With DFT-PBEsol, we obtain for KNiV<sub>3</sub>O<sub>9</sub> (space group P-6c2) an incompressibility of 47 GPa. With DFT (r2SCAN), we obtain for Hf<sub>4</sub>Ti<sub>3</sub>In<sub>2</sub>PbB<sub>6</sub>N<sub>2</sub> (space group P3m1) a modulus of elasticity in shear of 114 GPa and an elastic modulus (E) of 274 GPa. Calculations on LiAl5As4Te2 (space group Pmc21) with r2SCAN+rVV10 yield an incompressibility of 56 GPa. With DFT (r2SCAN), we obtain for Ba<sub>2</sub>AgGaO<sub>4</sub> (space group P4/mmm) a calculated density of 6.51 g/cm³, an energy relative to competing phases of 66 meV per atom and a cohesion energy of 4.77 eV/atom. Calculations on the (001) face of Cu<sub>2</sub>ThTi<sub>2</sub>O<sub>7</sub> (space group C2/m) with DFT (r2SCAN) yield a surface formation energy of 1.05 J m⁻². With hybrid DFT (HSE06), we obtain for Cs<sub>2</sub>SnF<sub>4</sub> (space group Pnma) a theoretical energy gap of 3.23 eV. Calculations on Ca<sub>4</sub>Re<sub>7</sub>O<sub>28</sub> (space group C2/c) with DFT (r2SCAN) (remark: the magnetic order is undecided) yield a largest local moment of 0.16 μ_B, a net magnetization of 0.02 T, a magnitude of the spin polarisation P at the Fermi energy of 63 % and a FM stabilisation energy against the most favourable competing order of 0.0 meV per magnetic atom. With r2SCAN+rVV10, we obtain for ZnGaOF<sub>3</sub> (space group Pmn2<sub>1</sub>) an incompressibility of 140 GPa. Calculations on the (201) face of CaPd<sub>6</sub>Ag (space group P4/mmm) with r2SCAN+rVV10 yield a surface formation energy of 1.45 J m⁻². With r2SCAN+rVV10, we obtain for Na<sub>2</sub>NiRh<sub>3</sub>Si<sub>4</sub> (space group Pmm2) an incompressibility of 77 GPa. Calculations on FeCo<sub>2</sub>Ni<sub>2</sub>Zn (space group P4/mmm) with DFT (r2SCAN) yield an incompressibility of 183 GPa. Calculations on Ta3PdGa2C (space group Fd-3m) with DFT (r2SCAN) yield an incompressibility of 218 GPa. With DFT (r2SCAN), we obtain for TlLa<sub>3</sub>O<sub>5</sub> (space group R-3m) a calculated density of 7.18 g/cm³ and a cohesion energy of 6.29 eV/atom. With hybrid DFT (HSE06), we obtain for a neutral oxygen vacancy (V<sub>O</sub>) in Y<sub>3</sub>BiO<sub>7</sub> (space group Cmcm) (O-rich growth conditions) a formation energy of 1.69 eV. Calculations on Sc2HfN3 (space group P-3m1) with DFT (r2SCAN) yield a calculated density of 7.51 g/cm³, an energy relative to competing phases of 42 meV per atom, a cohesion energy of 6.92 eV/atom and a total density of states (TDOS) at E<sub>F</sub> of 0.16 per eV per atom. Calculations on La<sub>3</sub>Pd<sub>2</sub> (space group R-3) with DFT (r2SCAN) yield a mean atomic volume of 28.2 Å³/atom. With derived from a search for surface states (r2SCAN), we obtain for BaGeSiO<sub>5</sub> (space group P2<sub>1</sub>2<sub>1</sub>2<sub>1</sub>) a bulk bandgap retention at the surface with a semilocal functional of 99 %. With DFT (r2SCAN), we obtain for ReCoAlSi (space group F-43m) a modulus of elasticity in shear of 107 GPa and an elastic modulus (E) of 280 GPa. With DFT (r2SCAN), we obtain for the (201) surface of HfSn3O8 (space group P2/m) a surface formation energy of 1.43 J m⁻². With DFT (r2SCAN), we obtain for the (111) face of TaW<sub>2</sub>B<sub>2</sub> (space group P4/mbm) a surface formation energy of 2.94 J m⁻². Calculations on Al<sub>7</sub>CrO<sub>12</sub> (space group R-3) with hybrid DFT (HSE06) yield a theoretical energy gap of 5.86 eV. Calculations on Ru4Rh5 (space group I4/mmm) with DFT (r2SCAN) yield a calculated density of 12.43 g/cm³, an energy relative to competing phases of 24 meV per atom, a cohesion energy of 5.80 eV/atom and a total density of states (TDOS) at E<sub>F</sub> of 0.90 per eV per atom. Calculations on YCuI<sub>4</sub> (space group P4/nbm) with DFT (r2SCAN) yield a r2SCAN-calculated ε<sub>inf</sub> of 5.26. With r2SCAN+rVV10, we obtain for CuInSe<sub>2</sub> (space group P3m1) a modulus of elasticity in shear of 10 GPa and an elastic modulus (E) of 30 GPa. When CuInSe2 (I-42d) is measured, the shear modulus is 21.81 GPa (polycrystal, 295 K, from pulse-echo speeds of sound). When CuInSe2 (chalcopyrite, I-42d) is measured, the Young's modulus is 68.8 GPa (ultrasound).